As measured, ZnAg2SiS4 (Pc) has an optical gap of 3.28 eV. At the DD-PBE0 level, ZnAg2SiS4 (Pc) shows a theoretical E_gap of 3.05 eV.
Measurements on unstrained WS2 (3R, R3m) find an optical gap of 2.07 eV. According to r2SCAN+rVV10, 3R-WS2 (R3m) (+1% uniaxial strain along [11-20], other dimensions held) has a theoretical E_gap of 1.17 eV.
At the HSEsol+SOC level, ordered ZnSe0.6Te0.4 (R3m) shows a theoretical E_gap of 1.11 eV.
At the HSE level, CuAgV2 (P4mm) shows a theoretical E_gap of 0.00 eV.
Measurements on unstrained SnAu (B8_1, P63/mmc) find a band gap of 0 eV (a metal, no gap). At the GGA-PBEsol level, NiAs-type SnAu (+3% strain applied along the [1-100] axis) shows a theoretical E_gap of 0.00 eV.
At the HSE level, Al4CoRu2 (R-3m) (uniaxial [11-20] strain of +2%, laterally clamped) shows a theoretical E_gap of 0.00 eV.
According to LDA, Sr3STe2 (I4/mmm) has a theoretical E_gap of 1.67 eV.
At the optPBE-vdW level, PtZrHfSe6 (P3m1) (+1% (0001) biaxial strain, out-of-plane dimension fixed) shows a theoretical E_gap of 0.27 eV.
At the GW (G₀W₀@r2SCAN) level, SeO2 (selenium dioxide) (P42/mbc) shows a theoretical E_gap of 5.59 eV.
In the lab, unstrained Bi4O7 (P-1) shows a band gap of 1.82 eV (powder, UV-vis diffuse reflectance). According to HSE, Bi4O7 (P-1) (+3% biaxial strain in the (100) plane) has a theoretical E_gap of 2.29 eV.
According to ωB97X, ordered AlP0.8As0.2 (I-4m2) (uniaxial [100] strain of -3.6%, laterally clamped) (remark: doubtful: the k-mesh, or the interpolation on it, may be too coarse) has a theoretical E_gap of 7.36 eV.
At the HSE level, RuPdNi2 (P4/mmm) shows a theoretical E_gap of 0.00 eV.
According to r2SCAN+D3(BJ), TiP2O6F2 (P-3m1) (biaxial ε∥ = +1.5%, (0001) plane) has a theoretical E_gap of 2.68 eV.
According to DSH, SrAl2S4 (strontium thioaluminate) (I422) (biaxial ε∥ = -0.8%, (110) plane) has a theoretical E_gap of 5.85 eV.
According to r²SCAN, Au3Zn2Al (Cmmm) has a theoretical E_gap of 0.00 eV.
At the r²SCAN level, Ba2HFI2 (P-4m2) shows a theoretical E_gap of 4.08 eV.
According to SCAN+rVV10, BiHf3 (Pm-3n) has a theoretical E_gap of 0.00 eV.
According to r²SCAN, Al8NP7 (P-4m2) has a theoretical E_gap of 1.24 eV.
At the HSE level, ordered SrTe0.25Se0.75 (Pmmm) shows a theoretical E_gap of 2.79 eV.
According to revPBE0, In2Zn2MgSe6 (P1) (+2% (100) biaxial strain, out-of-plane dimension fixed) has a theoretical E_gap of 2.63 eV.
According to r2SCAN-L, Al2PdAg (Fm-3m) has a theoretical E_gap of 0.00 eV.
In experiments on unstrained Ca3WO6 (P21/c), the band gap is 3.6 eV (powder, diffuse reflectance). At the HSE level, double perovskite tricalcium tungstate (shear strain of +2.25% between the [100] and [010] directions) shows a theoretical E_gap of 4.70 eV.
According to HSE, AlCu2Ca (R-3m) has a theoretical E_gap of 0.00 eV.
In the lab, TiO2 (phase not stated) shows a band gap of 3.0 eV (298 K). According to GGA-PBEsol, TiO2 (titanium dioxide) (I4/mmm) has a theoretical E_gap of 3.35 eV.